DFT results

ordered K₀.₅Na₀.₅TlI₂ (space group P2/m, No. 10) by r2SCAN + SOC => r2SCAN+SOC band gap 2.83 eV
CaCuScTe₃ (space group P2₁/m, No. 11) by r2SCAN + SOC => r2SCAN+SOC band gap 0.27 eV
Li2YbGeOS3 (space group Cm) by r2SCAN + SOC => r2SCAN+SOC band gap 0.19 eV
LaSiF₇ (space group P2₁/c, No. 14) by r2SCAN + SOC => r2SCAN+SOC band gap 7.01 eV
LiGeTaO₅ (space group C2/c, No. 15) by r2SCAN + SOC => r2SCAN+SOC band gap 4.31 eV
Ruddlesden-Popper Ba₂ZrO₄ by r2SCAN + SOC => r2SCAN+SOC band gap 3.61 eV
Cs₆RaBr₈ (space group R3̄, No. 148) by r2SCAN + SOC => r2SCAN+SOC band gap 4.61 eV
Tl₂NbOCl₅ (space group I4mm, No. 107) by r2SCAN + SOC => r2SCAN+SOC band gap 2.15 eV
NaCl-type KI by r2SCAN + SOC => r2SCAN+SOC band gap 4.36 eV [observed: band gap = 6.3 eV (rocksalt, 80 K, direct, Γ15(3/2)-Γ1 interband threshold, optical absorption)]
K₂CdSnCl₆ (space group R3, No. 146) by r2SCAN + SOC => r2SCAN+SOC band gap 2.65 eV
Sr₃As₂ (space group P3̄m1, No. 164) by r2SCAN + SOC => r2SCAN+SOC band gap 1.01 eV
TlGaTe2 (space group I4/mcm) by r2SCAN + SOC => r2SCAN+SOC band gap 0.58 eV [observed: band gap = 1.2 eV (indirect)]
C₁₄H₁₅ClO₂ (space group P2₁, No. 4) by r2SCAN + SOC => r2SCAN+SOC band gap 3.96 eV
Cs₅Au₄Br (space group Immm, No. 71) by r2SCAN + SOC => r2SCAN+SOC band gap 2.60 eV
PtCr2O8 (space group C2/m) by r2SCAN + SOC => r2SCAN+SOC band gap 1.00 eV
BaSrMgSe3 (space group Pnma) by r2SCAN + SOC => r2SCAN+SOC band gap 2.40 eV
Sr₂NiH₄ (space group Pmmn, No. 59) by r2SCAN + SOC => r2SCAN+SOC band gap 0.83 eV
nadorite (PbSbO₂Cl) by r2SCAN + SOC => r2SCAN+SOC band gap 2.20 eV
K2PtBr4 (space group P4/mmm) by r2SCAN + SOC => r2SCAN+SOC band gap 1.44 eV
Pb(SCN)Cl (space group Pnma, No. 62) by r2SCAN + SOC => r2SCAN+SOC band gap 2.83 eV
C5H2F2N2O3 (space group P21/c) by r2SCAN + SOC => r2SCAN+SOC band gap 2.20 eV
LiGaRh₄O₈ (space group F4̄3m, No. 216) by r2SCAN + SOC => r2SCAN+SOC band gap 1.20 eV
SrInP (space group P3m1, No. 156) by r2SCAN + SOC => r2SCAN+SOC band gap 0.76 eV
ordered W₀.₅Mo₀.₅S₂ (space group P6̄m2, No. 187) by r2SCAN + SOC => r2SCAN+SOC band gap 0.98 eV [observed: W0.5Mo0.5S2 (alloy, P63/mmc): band gap = 1.4 eV (photoluminescence at ambient conditions)]